Computed values

Experimentally, unstrained Ba2ZnTeO6 (12-layer polytype, R-3m) has a band gap of 3.52 eV (powder, UV-visible absorption). DFT (PBE) gives cubic Ba2ZnTeO6 [Fm-3m, no. 225] (-1% isotropic strain within the (001) plane) a calculated bandgap of 0.0 eV.

HSE06 hybrid DFT gives ScInN2 [P3m1] a calculated bandgap of 2.5 eV.

GFN1-xTB (tight binding) predicts that hexagonal Mo3SnS8 [P-6m2, no. 187] (+0.5% isotropic strain within the (0001) plane) has a calculated bandgap of 0.5 eV.

PW91 predicts that a sheet of PtSe2 (+1.2% uniaxial strain in its plane, at right angles to a shortest lattice vector) has a calculated bandgap of 1.4 eV.